Compound  Symmetry  Case  measured  Theory  Remark  Result
hexagonal AlYO3  #194  -  -  r2SCAN0  -  calculated direct gap Eg^dir 6.97 eV
CdSmCsSe3  #63  on the r2SCAN+rVV10 structure  band gap = 2.45 eV (single crystal, (001) face)  HSE06  4f levels left out  calculated energy band gap 3.02 eV
atokite (SnPd3)  -  -  volume = 15.71 Å³/atom (diffraction)  r2SCAN+D4  -  volume per atom 15.9 Å^3/atom
orthorhombic Ru2Si3  -  -  a = 10.991, b = 8.905, c = 5.495 Å (diffraction, on the paper's own axes)  AM05  -  unit-cell edge length a 10.988 Å; unit-cell edge length b 8.928 Å; c 5.504 Å